First-principles data

- MoSeTe (Cm), sheet, 2 layers: vdW-DF (remark: doubtful) electron affinity χ 3.79 eV
- GeBiSbSe4 (R3m, rhombohedral), two-dimensional (2D) nanosheet, 1L nanosheet: LDA (remark: doubtful) electron affinity χ 5.18 eV
- PbI2 (P63mc, hexagonal), two-dimensional (2D) nanosheet, 3L: PBEsol+D3(BJ) electron affinity χ 3.97 eV
- B1 BaTe (110) surface, d_slab = 17.5 Å: PBE electron affinity χ 2.63 eV [observed: BaTe (cubic, Fm-3m): electron affinity = 1.43 eV (298 K)]
- SnSb2Te4 (R-3m, rhombohedral), two-dimensional (2D) nanosheet, 1L nanosheet: LDA electron affinity χ 4.55 eV
- BiSbBr6, two-dimensional (2D) nanosheet: PBE electron affinity χ 4.32 eV
- CdSn3O4 (Amm2), sheet, 2 layers: PBE+D3(BJ) (remark: doubtful) electron affinity χ 4.32 eV
- α-SnSe, two-dimensional (2D) nanosheet, 1L nanosheet: rev-vdW-DF2 electron affinity χ 3.56 eV [observed: SnSe (orthorhombic (GeS-type, Pnma)): electron affinity = 4.03 eV ((100) face, photoemission plus optical absorption)]
- ordered Hf0.5Ti0.5O2 (100) surface (C2/m, monoclinic), d_slab = 12.1 Å: PBEsol electron affinity χ 4.36 eV
- AlGaO3 (0001) surface (R-3, rhombohedral), d_slab = 8.9 Å: PBE electron affinity χ 3.08 eV
- ordered GaSe0.25S0.75, two-dimensional (2D) nanosheet: PBE+D4 (remark: doubtful) electron affinity χ 3.89 eV
- ordered In0.5Ga0.5N, (11-20)-oriented film, thickness ≈ 8 Å, indices referred to the ordered cell: SCAN electron affinity χ 4.62 eV
- Bi2Sb2SeTe5 (Pm, monoclinic), two-dimensional (2D) nanosheet, 1L nanosheet: PBE+D3(BJ) (remark: doubtful) electron affinity χ 4.45 eV
- BiS2 (001) surface (C2/m, monoclinic), d_slab = 4.4 Å: PW91 electron affinity χ 4.23 eV
- VGaS4 (110) surface (Cmcm, orthorhombic), d_slab = 11.3 Å: PBEsol electron affinity χ 3.82 eV
- alpha-GeSe (Pnma), sheet, 4 layers: rev-vdW-DF2 electron affinity χ 3.92 eV [observed: GeSe (Pnma): electron affinity = 4.27 eV (ionisation energy less the band gap)]